{"compound": "CdSSe5Zn5", "space_group": "P3m1", "method": "HSE", "volume [Å³ per atom]": 23.5}
{"compound": "AlMg2Si2", "space_group": "Immm", "method": "r²SCAN", "density of states within about 0.2 eV of the Fermi level [states/eV per atom]": 0.311, "shear modulus (Hill average) [GPa]": 30.79, "Young's modulus (Hill average) [GPa]": 81.01, "Poisson's ratio (Hill average)": 0.315, "longitudinal speed of sound in a polycrystal [km/s]": 6.845, "transverse speed of sound in a polycrystal [km/s]": 3.554}
{"compound": "LaLuO8V2", "space_group": "I-4m2", "method": "GGA-PBEsol", "remark": "doubtful", "hole mass (harmonic mean over directions) [m_e]": 1.575}
{"compound": "TaNbCN", "space_group": "C2/m", "method": "GGA-PBEsol", "calculated band gap [eV]": 0.00}
{"compound": "Sr4Co6WO16", "space_group": "Fmm2", "method": "r²SCAN", "calculated gap between filled and empty bands at the mesh's k-points, which can be wider than the band gap (0 if under 0.1 eV) [eV]": 0.00}
{"compound": "2H-tungsten ditelluride", "space_group": "P63/mmc", "system": "at 1 GPa", "method": "DFT-LDA", "electron effective mass [electron masses]": 0.36}
{"compound": "cubic CaTiO3", "space_group": "Pm-3m", "method": "GGA-PBEsol", "calculated smallest direct gap [eV]": 2.307, "measured": "CaTiO3 (orthorhombic perovskite, Pnma): smallest direct gap = 3.5 eV (Gamma-Gamma, approximate)"}
{"compound": "Nb2PtSe6", "space_group": "C2/m", "system": "-1.6% (010) biaxial strain", "method": "r²SCAN+D3(BJ)", "density of states within about 0.2 eV of the Fermi level [states/eV per atom]": 0.172, "energy relative to the unstrained cell [meV/atom]": 4.407, "mean in-plane stress, positive in tension [GPa]": -1.945}
{"compound": "cubic titanium monoxide", "method": "DFT-LDA", "density of states within about 0.2 eV of the Fermi level [states/eV per atom]": 0.627, "mean Fermi velocity [10⁵ m/s]": 5.788}
{"compound": "H3LiO2", "space_group": "C2/m", "system": "+1.5% (001) biaxial strain", "method": "rev-vdW-DF2", "volume [Å³ per atom]": 7.6, "measured": "unstrained H3LiO2 (C2/m): volume = 7.59 Å³/atom (diffraction)"}
{"compound": "Ag4AlGa3Te8", "space_group": "C2", "method": "HSE", "volume [Å³ per atom]": 30.8}
{"compound": "CaIrPb2", "space_group": "Cmcm", "method": "r²SCAN", "volume [Å³ per atom]": 24.3}
{"compound": "CdHf4Mg3Pt6", "space_group": "Pm", "method": "r²SCAN", "volume [Å³ per atom]": 18.7}
{"compound": "AlB2-type TaB2", "space_group": "P6/mmm", "system": "on the lattice of MoB2", "method": "GGA-PBEsol", "density of states within about 0.2 eV of the Fermi level [states/eV per atom]": 0.309, "mean Fermi velocity [10⁵ m/s]": 9.416, "shear modulus (Hill average) [GPa]": 237.4, "Young's modulus (Hill average) [GPa]": 590.1, "elastic constant C11 [GPa]": 731.5, "elastic constant C12 [GPa]": 191.0, "measured": "unstrained TaB2 (P6/mmm): shear modulus = 228 GPa (powder), Young's modulus = 551 GPa (powder)"}
{"compound": "CoFe2Ge", "space_group": "F-43m", "system": "ε = +2% along [001], all other strain components zero", "method": "GGA-PBEsol", "magnetic moment [μB per atom]": 1.28, "measured": "unstrained CoFe2Ge (F-43m): saturation moment per atom = 1.25 μB (polycrystal, 5 K, SQUID magnetometry at 5 T)"}
{"compound": "C8H12", "space_group": "C2/c", "system": "at 4 GPa", "method": "r²SCAN+D3(BJ)", "hole mass (harmonic mean over directions) [m_e]": 4.209}